crystal & space group & system & experiment & functional & remark & result \\
\hline
Ca3Au4Zn2In2 & P-3m1 & neutral Zn interstitial, 33-atom cell & - & DFT (r2SCAN) & - & maximum host-atom displacement 0.122 Å \\
ZnCd2Se3 & #156 & - & ZnCd2Se3 (alloy, P63mc): band gap = 1.99 eV (295 K, photoluminescence) & hybrid DFT (HSE06) & - & calculated widest DOS gap near the Fermi level EF 1.591 eV; calculated HOMO-LUMO energy gap ΔEHL 1.591 eV \\
Hg3Cs2Ge2S8 & #2 & (110) facet, 8.0 Å slab & - & DFT-PBEsol & - & surface energy 0.23 J/m^2 \\
Ga3AlMg2O8 & #8 & - & - & DFT-PBEsol & - & mean clamped-ion dielectric constant 3.725; static refractive index n(0) averaged over directions 1.930 \\
tetragonal WSrO4 & - & - & - & hybrid DFT (HSE06) & - & calculated energy gap 5.52 eV \\
Sc5Te3 & P63/mcm & - & - & DFT (r2SCAN) & - & a-axis lattice constant 8.518 Å; unit-cell parameter c 5.785 Å \\
ZrV4Ru5 & P4/mmm & - & - & DFT (r2SCAN) & - & a-axis lattice constant 2.977 Å; unit-cell parameter c 16.04 Å \\
CuY3O6 & #2 & - & - & DFT-PBEsol & - & electron effective mass 2.15 m0 \\
Fe2RuSr3O9 & #164 & - & - & DFT-PBEsol & - & density of electronic states g(E) within roughly 0.4 eV on either side of the Fermi level 0.408 states/eV per atom; spin polarisation in the vicinity of the Fermi level 23.32 %; max. atomic spin moment ms 2.837 Bohr magnetons \\
K2CsCl3 & #71 & - & - & DFT-PBEsol & - & arithmetic mean of the Voigt and Reuss shear moduli 8.24 GPa; VRH Young's modulus 21.19 GPa; Poisson's ratio (Voigt–Reuss–Hill average) 0.286; longitudinal sound speed in the polycrystalline material 3.269 km s⁻¹; isotropic aggregate VS 1.790 km s⁻¹ \\
MnSbSe2Br & #62 & (010) facet, 7.9 Å slab & - & DFT (r2SCAN) & not the ground state & surface energy 0.31 J/m^2 \\
AuAl & P4/nmm & neutral C interstitial, 32-atom cell, Al-rich & - & DFT (r2SCAN) & - & E_form 2.52 eV \\